First-principles data

AlAg2 in Cmmm by DFT-LDA -> volume 15.8 Å3/atom
NiCu2Mo in P4/mmm by HSE12s (remark: doubtful: a missing or small moment may come from starting with too little spin, or none) -> volume 12.7 Å3/atom
Zn2MnBa2As2O2 in I4/mmm, -0.5% biaxial strain parallel to (001) by r²SCAN -> volume 19.2 Å3/atom
HfTiAu2 in P4mm by PET-MAD-S 1.6 (machine-learned potential) -> volume 18.1 Å3/atom
AuNaLi2O in P4/mmm by vdW-DF3-opt2 -> volume 14.5 Å3/atom
NbNaK2O4 in I-4 by GGA-PBEsol -> volume 19.0 Å3/atom
CaIn2Se4 in Fd-3m by r²SCAN -> volume 28.5 Å3/atom
Cu4AuEr in F-43m by GGA-PBEsol -> volume 14.3 Å3/atom
ordered Cd0.2Hg0.8Se in Imm2 by Stillinger-Weber (force field) -> volume 28.1 Å3/atom
Y2CN2O2 in P-3m1, -1.5% biaxial strain in the (0001) plane by r²SCAN -> volume 13.7 Å3/atom
Au2ScHgSi2 in Amm2 by GGA-PBEsol -> volume 17.9 Å3/atom
Pt2YSr in Amm2 by r²SCAN -> volume 24.1 Å3/atom
CuCsSe in Cmcm by r²SCAN -> volume 36.8 Å3/atom
Al4TiY in F-43m by r²SCAN+D3(BJ) -> volume 17.7 Å3/atom
Fe2YSiP in I4mm by TM -> volume 13.9 Å3/atom
rock salt cadmium monosulfide in Fm-3m, +1% [110] uniaxial strain by PET-MAD-S 1.6+D3(BJ) (machine-learned potential) -> volume 19.9 Å3/atom; vs experimental value: unstrained CdS (F-43m): volume 24.81 Å³/atom (diffraction)